DFT results

[r2SCAN meta-GGA] cubic KSnTa2O6 (Fm-3m, No. 225): E_form = -2.5 eV/atom
[HSE06 hybrid DFT] trigonal SrBi2O6 (P-31m, No. 162), +3% strain along [11-20], no Poisson relaxation: calculated min. direct gap = 2.583 eV, median photon energy of the optical transitions = 8.323 eV
[r2SCAN meta-GGA] In2Ga2GeO8 (C2/m) (remark: doubtful): direction-averaged hole mass mh (harmonic mean) = 4.378 m0
[HSE06 hybrid DFT] rhombohedral Sb4Te3 (R-3m, No. 166), under uniaxial strain of -4.5% in the [11-20] direction: calculated electronic band gap = 0.0 eV
[DFT-LDA] tetragonal calcium peroxide (I4/mmm, No. 139), at 12 GPa: calculated min. direct gap = 2.503 eV
[DFT (PBEsol)] monoclinic Pb2BiTaO6 (C2/m, No. 12), (100) biaxial strain, ε∥ = -3%, ε⊥ = 0: direction-averaged hole mass mh (harmonic mean) = 0.463 m0, average in-plane stress (tensile positive) = -11.48 GPa
[r2SCAN meta-GGA] cubic UPt4Ag (F-43m, No. 216) (remark: doubtful: the cells may be in different spin or electronic states, so their differences needn't come from the stated change): density of electronic states g(E) within roughly 0.2 eV on either side of the Fermi level = 1.150 states/eV per atom
[HSE06 hybrid DFT] cubic perovskite strontium ferrate(IV) (Pm-3m, No. 221), (001) biaxial strain, ε∥ = +2%, ε⊥ = 0: density of electronic states g(E) within roughly 0.2 eV on either side of the Fermi level = 0.070 states/eV per atom, spin polarization around the Fermi energy = 99.99 %, largest local magnetic moment (spin contribution) = 3.730 Bohr magnetons [measured: SrFeO3 (Pm-3m): ordered moment = 2.96 μB (for Fe, at 2 K, by neutron diffraction, on a single crystal)]
[DFT-LDA] orthorhombic Sr2ScBiSn2O9 (Cmmm, No. 65): calculated electronic band gap = 2.2 eV
[GFN1-xTB (tight binding)] PbGe2Si5 (Pmm2), -1.2% uniaxial strain along [001]: calculated electronic band gap = 0.0 eV
[DFT (PBEsol)] monoclinic Ti2V4MoWGe4 (Cm, No. 8): density of electronic states g(E) within roughly 0.4 eV on either side of the Fermi level = 0.694 states/eV per atom
[PET-OMat-S (machine-learned potential)] Cs2FeF5 (P4/mmm): bulk modulus B = 21 GPa
[r2SCAN meta-GGA] tetragonal YRh2GaGe (P4/nmm, No. 129) (remark: without LO-TO splitting): highest phonon wavenumber at q = 0 (without LO–TO splitting) = 278 cm^-1
[HSE06 hybrid DFT] CsFeO2 (Fd-3m) (remark: not the ground state): calculated electronic band gap = 2.7 eV
[rev-vdW-DF2] perovskite magnesium metagermanate: CBM effective mass = 0.38 m0
[r2SCAN meta-GGA] orthorhombic Fe5Pd6Ge (Immm, No. 71), at the lattice parameters of Fe5Ni6Ge: net magnetic moment μ = 1.3 μ_B/atom
[HSE06 hybrid DFT] cubic ScOs2 (Fd-3m, No. 227): density of electronic states g(E) within roughly 0.2 eV on either side of the Fermi level = 0.726 states/eV per atom, G_VRH = 25.29 GPa, modulus of elasticity (Hill average) = 73.47 GPa, C11 = 258.1 GPa, C12 = 257.5 GPa, C44 = 82.91 GPa
[DFT (PBEsol)] tetragonal Ta2Ag9Ni (P4/mmm, No. 123): net magnetic moment μ = 0.2 μ_B/atom
[AM05] trigonal Ga2Zn2O5 (P-3m1, No. 164) (remark: doubtful: it includes the strain energy of another functional's geometry): E_form = -1.6 eV/atom
[DFT-LDA] TaWIrNi5 (Amm2): density of electronic states g(E) within roughly 0.2 eV on either side of the Fermi level = 0.694 states/eV per atom
[HSE06 hybrid DFT] Pd3Ni7 (C2/m) (remark: doubtful: it includes the strain energy of another functional's geometry): E_form = -0.2 eV/atom
[PBEsol+DMFT] hexagonal CoNi2InSb (P-6m2, No. 187), under uniaxial strain of +1.5% in the [1-100] direction: long-time d-shell moment in the paramagnet (maximum over sites) = 0.236 Bohr magnetons, largest instantaneous d-shell moment m_inst = 1.352 Bohr magnetons, quasi-particle mass in units of the bare band mass = 1.482
[r2SCAN meta-GGA] rhombohedral SnRhF6 (R-3, No. 148): volume per atom = 14 A^3/atom
[CHGNet 0.3.0 (machine-learned potential)] orthorhombic Sc4SnSe3 (Cmmm, No. 65), (010) biaxial strain, ε = -2.25%: volume per atom = 21 A^3/atom
[DFT-LDA] Zr2IrNi3Si4 (P-4m2), +0.5% biaxial strain in the (001) plane: density of electronic states g(E) within roughly 0.2 eV on either side of the Fermi level = 0.396 states/eV per atom
[BEEF-vdW] Zr2GeC MAX phase: volume per atom = 17 A^3/atom
[DFT (PBEsol)] orthorhombic Bi2Se3 (Pnma), +1.5% uniaxial strain along [010], other dimensions held: CBM effective mass = 0.19 m0 [measured: unstrained Bi2Se3 (trigonal, R-3m): electron mass = 0.15 m_e (density-of-states)]
[r2SCAN+rVV10] cubic carbon diselenide (Pa-3, No. 205), at 6 GPa: volume per atom = 22 A^3/atom
[MACE-MPA-0 (machine-learned potential)] FeCo3Ni3 (P63/m): lowest Γ-point phonon frequency excluding acoustic modes (imaginary reported as negative) = 144.3 cm^-1
[MACE-MPA-0 (machine-learned potential)] Cs3TaO4 (I-42m): lowest Γ-point phonon frequency excluding acoustic modes (imaginary reported as negative) = 30.61 cm^-1
[DFT (PBEsol)] In2AlSe4 (P-421m): volume per atom = 28 A^3/atom
[rev-vdW-DF2] orthorhombic LaPd3Ge (Imma, No. 74) (remark: doubtful: it includes the strain energy of another functional's geometry): E_form = -0.7 eV/atom